First-principles data

Within DFT-r2SCAN, Ag₂InSeS₂ (Cc, monoclinic) (biaxially strained by +2% in the (001) plane) (remark: doubtful: the average over energy may be far from the value at the Fermi level itself, and can even change the other way) is found to have a density of states within about 0.4 eV of the Fermi level of 0.483 states/eV per atom.
Within DFT-HSE06, Cs₂SnBrCl₃I₂ (Cm, monoclinic) is found to have a density of 3.820 g/cm³, a mean distance to the nearest neighbour of 2.874 Å, a lattice constant a of 11.48 Å, a lattice constant b of 11.32 Å, a lattice constant c of 11.03 Å and a β of the conventional cell of 90.40 °.
Mg₅Be₂Se₃Te₄ (R3m, rhombohedral) was studied in PET-OMat-S+D3(BJ) (machine-learned potential) (remark: without LO-TO splitting), where its top optical phonon equals 516 cm-1.
PdPb (Pnma, orthorhombic) was studied in DFT-r2SCAN, where its volume equals 21.4 Å³/atom.
Experiment gives PtB (P63/mmc) a volume of 9.91 Å³/atom (diffraction). platinum monoboride (I4₁/amd, tetragonal) was studied in DFT-HSE06, where its volume equals 10.8 Å³/atom.
Ca₃Hg₂As₄ (C2/m, monoclinic) was studied in SOGGA, where its energy of formation equals -0.72 eV/atom.
Mn5In (Cmmm) was studied in DFT-PBEsol, where its net moment equals 0.55 μB/atom.
AgRh2CoAl4 (R-3m) was studied in DFT-PBEsol, where its energy of formation equals -0.65 eV/atom.